First-principles data

| Compound | Space group | Case | Theory | Remark | Result | measured |
|---|---|---|---|---|---|---|
| rock-salt zinc(II) oxide | Fm3̄m | -1% uniaxial deformation along [111] | PBEsol | - | strain energy per atom 0.700 meV/atom; uniaxial normal stress (compression negative) -2.147 GPa | - |
| Pd9InSb2 | P-3m1 | +4.5% shear strain between [0001] and [1-100] | LDA | - | density of states within about 0.4 eV of the Fermi energy 0.373 states/eV per atom; strain energy per atom 5.224 meV/atom; shear stress 2.298 GPa | - |
| Co2AgAl | P3m1 | +1% uniaxial strain along [1-100] | SevenNet-l3i5 (machine-learned potential) | - | strain energy per atom 0.412 meV/atom; uniaxial normal stress (compression negative) 0.976 GPa | - |
| MnFe₂Co₃Si₆ | C2/m | - | PBEsol | - | mean Mn–neighbor distance (8 nearest neighbors) 2.377 Å; mean Fe–neighbor distance (8 nearest neighbors) 2.378 Å | - |
| ordered Zr₀.₇₅Ti₀.₂₅O₂ | P4̄3m | ε_biax = -0.8% in the (001) plane | rigid-ion Morse (force field) | - | strain energy per atom 2.617 meV/atom; average in-plane stress (tensile positive) -4.808 GPa | - |
| Y₂CuAgSn | Amm2 | external pressure of 2 GPa | PBEsol | - | lowest zone-center optical phonon frequency (negative if imaginary) 76.68 1/cm | - |
| half-Heusler ErPdSb | - | - | PET-OMat-S (machine-learned potential) | - | E_form -1.10 eV atom⁻¹ | - |
| HfZrZnIn | I4/mmm | external pressure of 15 GPa | r2SCAN | - | density of states within about 0.2 eV of the Fermi energy 0.705 states/eV per atom | - |
| CsLiCdO₂ | C2/m | - | MACE-MPA-0 (machine-learned potential) | - | E_form -1.41 eV atom⁻¹ | - |
| AuSn₂ | Pnnm | - | HSE06 | - | density of states within about 0.2 eV of the Fermi energy 0.250 states/eV per atom | - |
| CeIrSi₃ | I4mm | - | r2SCAN | doubtful | E_form -0.88 eV atom⁻¹ | - |
| Ge2TeSe4S2 | C2 | - | rVV10 | - | E_form -0.08 eV atom⁻¹ | - |
| GeAsSe | Pnna | ε_biax = -3% in the (001) plane | rVV10 | - | V/N 25.9 Å³/atom | unstrained GeAsSe (Pnna): volume 24.94 Å³/atom (diffraction) |
| HgRh2NiC | P4/mmm | - | LDA | - | density of states within about 0.2 eV of the Fermi energy 0.315 states/eV per atom | - |
| Ag₃VSe₄ | P4̄3m | - | PBEsol | - | elastic tensor component C44 6.89 GPa; ν_VRH 0.330; aggregate compressional wave velocity V_P 2.744 km s⁻¹; polycrystalline transverse sound velocity 1.383 km s⁻¹; θ_D^el 152.9 K | - |
| MgSnTe | F4̄3m | - | PBEsol | - | lowest zone-center optical phonon frequency (negative if imaginary) -60.38 1/cm | - |
| Ca₈CdPd₃ | P422 | - | MACE-MPA-0 (machine-learned potential) | - | V/N 29.6 Å³/atom | - |
| Ca₂FeWO₆ | Fm3̄m | - | PET-OMat-S (machine-learned potential) | - | lowest zone-center optical phonon frequency (negative if imaginary) -205.8 1/cm | - |
| Mo₃Cu | Immm | fixed Mo₃Ag cell | r2SCAN | - | density of states within about 0.2 eV of the Fermi energy 0.796 states/eV per atom; average electron speed at the Fermi level 4.021 10⁵ m/s; direction-averaged ω_p 5.088 eV; orientationally averaged ρλ figure of merit 9.118 10⁻¹⁶ Ω m² | - |
| BaCrF6 | R-3m | - | SOGGA11 | - | density of states within about 0.2 eV of the Fermi energy 1.008 states/eV per atom; near-E_F spin polarization 100 %; largest on-site spin moment 1.936 μ_B | - |
| InGaSe2I2 | Cm | +1.5% biaxial strain in the (010) plane | rVV10 | - | V/N 34.3 Å³/atom | - |
| Y2GaCu3O6 | C2/m | - | r2SCAN | doubtful: the cell and its end members may not have kept one structure | excess enthalpy over a mechanical mixture of R3̄m YCuO₂ and R3̄m GaCuO₂ 58.05 meV/atom | - |
| SrYPt₂ | Amm2 | - | LDA | doubtful: it includes the strain energy of another functional's geometry | E_form -0.94 eV atom⁻¹ | - |
| V₂CrMoPt₈ | Fmmm | - | LDA | not the ground state | magnetic moment per atom 0.09 μ_B/atom | - |